RbInMo2O8 (Pnma): calculated and measured properties

Volume: calculated: r²SCAN 16.69 Å³/atom | experiment: 16.38 Å³/atom (diffraction)